[r²SCAN] PdRh2Ti3 in P4/mmm, tetragonal: mean atomic volume = 15.1 Å³/atom
[r²SCAN] Cs2InNa3O4 in P21/c, monoclinic: mean atomic volume = 18.7 Å³/atom
[r²SCAN] AgGa5Zn4 in C2/m, monoclinic: mean atomic volume = 16.7 Å³/atom
[r²SCAN+rVV10] Li4Tb3ErTe8 in R-3m: mean atomic volume = 28.3 Å³/atom
[r²SCAN+rVV10] riotintoite (Al(SO4)(OH)·3H2O): mean atomic volume = 8.5 Å³/atom
[r²SCAN] InS12V9 in R-3, rhombohedral: mean atomic volume = 17.7 Å³/atom
[r²SCAN] CrMo5V6 in Cmmm, orthorhombic: mean atomic volume = 14.1 Å³/atom
[r²SCAN] Ag2AuSb in I4/mmm, tetragonal: mean atomic volume = 19.4 Å³/atom
[r²SCAN+rVV10] C12H9ClFNO3 in P-1, triclinic: mean atomic volume = 9.5 Å³/atom
[r²SCAN+rVV10] C13H17ClN4O in P-1: mean atomic volume = 9.6 Å³/atom
[r²SCAN] ReSiV2 in Ama2, orthorhombic: mean atomic volume = 13.0 Å³/atom
[r²SCAN] C3CdKN3O3 in Pnma, orthorhombic: mean atomic volume = 15.4 Å³/atom
[r²SCAN+rVV10] C20H22N2O in P1, triclinic: mean atomic volume = 9.0 Å³/atom [experimental value: volume 9.68 Å³/atom (296 K, diffraction)]
[r²SCAN] AgCrTiS4 in P1: mean atomic volume = 19.6 Å³/atom
[r²SCAN+U] FeV(PO4)2(OH)2 in P-1: mean atomic volume = 10.2 Å³/atom
[r²SCAN] Cu3RhSb4Sr2 in P-4m2, tetragonal: mean atomic volume = 22.4 Å³/atom
[r²SCAN] F8GaNaSn2 in P-1, triclinic: mean atomic volume = 15.3 Å³/atom
[r²SCAN] La2AgIn in P4/mmm: mean atomic volume = 29.3 Å³/atom
[r²SCAN] uranium dodecaboride in Fm-3m, cubic: mean atomic volume = 8.0 Å³/atom [experimental value: volume 8.01 Å³/atom (diffraction)]
[r²SCAN] Fe7V6 in R-3m, rhombohedral: mean atomic volume = 12.3 Å³/atom
[r²SCAN+rVV10] Bi2NdS6Tl3 in C2/m, monoclinic: mean atomic volume = 27.1 Å³/atom
[r²SCAN+rVV10] Br6Na4Zn in Cc, monoclinic: mean atomic volume = 30.1 Å³/atom
[r²SCAN] LaMg2NiAl in P4/mmm: mean atomic volume = 21.5 Å³/atom
[r²SCAN+U] AgCu2F8Sr in I-4, tetragonal: mean atomic volume = 13.4 Å³/atom
[r²SCAN] CaZr3Rh4 in R-3m: mean atomic volume = 18.3 Å³/atom
[r²SCAN] Ag5F12In2 in C2/m, monoclinic: mean atomic volume = 13.9 Å³/atom
[r²SCAN] Tl3Mn2CrS6 in C2/m: mean atomic volume = 20.9 Å³/atom
[r²SCAN+U] CaO4Ti2 in I41/a, tetragonal: mean atomic volume = 12.6 Å³/atom [experimental value: CaO4Ti2 (Cmcm): volume 10.87 Å³/atom (diffraction)]
[r²SCAN+rVV10] Cl6CsPbTb in P312, trigonal: mean atomic volume = 36.6 Å³/atom
[r²SCAN] Ag2CuGeSe4 in I-4, tetragonal: mean atomic volume = 24.0 Å³/atom
[r²SCAN] Y4Ga2C in I4/mmm: mean atomic volume = 24.1 Å³/atom
[r²SCAN] CaGaGe in P63/mmc: mean atomic volume = 22.1 Å³/atom [experimental value: volume 22.31 Å³/atom (diffraction)]